First-principles data

* Ca2ZnNAs (space group P4/mmm): r2SCAN unit-cell parameter a 4.868 Å, unit-cell edge length c 3.901 Å
* IrRhCuSi (space group F-43m), Mn substituting for Cu, 1 in 8: r2SCAN unit-cell parameter a 5.872 Å, average bond length at the dopant site (8 nearest neighbors) 2.550 Å, volumetric strain based on volume per atom 0.642 %
* Ca2ZnSi2O7 (space group P-421m), Al dopant on a Zn site, 1 in 4: r2SCAN unit-cell parameter a 7.807 Å, unit-cell edge length c 5.004 Å, average bond length at the dopant site (4 nearest neighbors) 1.759 Å, volumetric strain based on volume per atom -0.313 %
* chalcopyrite AgAlTe2, Ga dopant on an Ag site, 1 in 8: HSE06 unit-cell parameter a 6.466 Å, unit-cell edge length c 12.03 Å, average bond length at the dopant site (4 nearest neighbors) 3.011 Å, volumetric strain based on volume per atom 1.969 %
* Cs2OsO2Cl4 (space group I4/mmm), S dopant on a Cl site, 25% S: HSE06 (remark: doubtful) unit-cell parameter a 7.340 Å, unit-cell edge length c 10.25 Å, volumetric strain based on volume per atom 0.208 %
* O2I (space group P21/c): r2SCAN+D3(BJ) unit-cell parameter a 7.739 Å, length of lattice vector b 6.711 Å, unit-cell edge length c 8.316 Å; vs observed: a = 8.483, b = 6.696, c = 8.33 Å (diffraction, on the paper's own axes)
* tetragonal Cu2CdGeSe4, Pd dopant on a Ge site, 1 in 5: r2SCAN unit-cell parameter a 5.721 Å, unit-cell edge length c 11.25 Å, average bond length at the dopant site (4 nearest neighbors) 2.454 Å, volumetric strain based on volume per atom -0.300 %
* chalcopyrite ZnSnAs2 (space group I-42d), Pd substituting for Sn, 1 in 8: r2SCAN unit-cell parameter a 5.870 Å, unit-cell edge length c 11.52 Å, average bond length at the dopant site (4 nearest neighbors) 2.437 Å, volumetric strain based on volume per atom -1.923 %
* PtAu15 (space group P-6m2), Zn dopant on an Au site (site 2 of 5), 6.67% Zn: r2SCAN unit-cell parameter a 5.747 Å, unit-cell edge length c 9.621 Å, average bond length at the dopant site (12 nearest neighbors) 2.872 Å, volumetric strain based on volume per atom -1.300 %
* La3MnGaSe7 (space group P63), Cl dopant on a Se site (site 2 of 3), 1 in 28: r2SCAN (remark: not the ground state) unit-cell parameter a 10.70 Å, unit-cell edge length c 6.280 Å, avg. dopant–NN distance 2.500 Å, volumetric strain based on volume per atom -0.969 %
* Cu2GeS3 (space group Imm2), Te dopant on a S site (next to 2 Cu and 2 Ge), 1 in 15: r2SCAN unit-cell parameter a 3.779 Å, length of lattice vector b 11.18 Å, unit-cell edge length c 5.339 Å, average bond length at the dopant site (4 nearest neighbors) 2.582 Å, volumetric strain based on volume per atom 2.722 %
* In3TeSeS (space group P3m1): r2SCAN+D3(BJ) unit-cell parameter a 4.074 Å, unit-cell edge length c 25.39 Å
* Ti3Co2Au3 (space group P-62m): r2SCAN unit-cell parameter a 6.837 Å, unit-cell edge length c 2.945 Å, mass density 11.87 g/cm^3, ⟨d_NN⟩ 2.577 Å, minimum atomic pair distance r_min 2.521 Å
* Ge2BiInTe5 (space group P3m1), Ga dopant on an In site, 1 in 4: r2SCAN+rVV10 unit-cell parameter a 4.211 Å, unit-cell edge length c 17.54 Å, average bond length at the dopant site (6 nearest neighbors) 2.945 Å, volumetric strain based on volume per atom -0.916 %
* TiMo2NbC4 (space group P-1): r2SCAN unit-cell parameter a 3.086 Å, length of lattice vector b 5.358 Å, unit-cell edge length c 5.379 Å
* ordered Sn0.5Ge0.4Si0.1 (space group Cm): r2SCAN unit-cell parameter a 14.24 Å, length of lattice vector b 4.318 Å, unit-cell edge length c 10.56 Å, angle between the a and c axes of the conventional cell 119.1 degrees
* RhIrAl4 (space group P4/mmm): r2SCAN unit-cell parameter a 4.248 Å, unit-cell edge length c 5.584 Å
* Tl2PtCl5Br (space group I4mm): HSE06 unit-cell parameter a 7.140 Å, unit-cell edge length c 10.12 Å
* Hf2TiSiO8 (space group I-4m2), Sc substituting for Ti, 1 in 4: r2SCAN unit-cell parameter a 6.679 Å, unit-cell edge length c 6.233 Å, average bond length at the dopant site (4 nearest neighbors) 1.921 Å, volumetric strain based on volume per atom 1.087 %
* Sr3P2 (space group P-3m1): PBEsol unit-cell parameter a 5.084 Å, unit-cell edge length c 6.577 Å
* VMo5 (space group Cmmm): r2SCAN unit-cell parameter a 4.420 Å, length of lattice vector b 9.374 Å, unit-cell edge length c 4.424 Å, mass density 9.614 g/cm^3, ⟨d_NN⟩ 2.702 Å, minimum atomic pair distance r_min 2.700 Å
* B2 RhIn, Bi dopant on an In site, 1 in 16: r2SCAN unit-cell parameter a 3.218 Å, average bond length at the dopant site (8 nearest neighbors) 2.805 Å, volumetric strain based on volume per atom 1.298 %
* NpN (space group Fm-3m): PBEsol unit-cell parameter a 4.794 Å; vs observed: a = 4.897 Å (300 K)
* SrTcO3 (space group C2/m): HSE06 unit-cell parameter a 12.60 Å, length of lattice vector b 5.785 Å, unit-cell edge length c 4.240 Å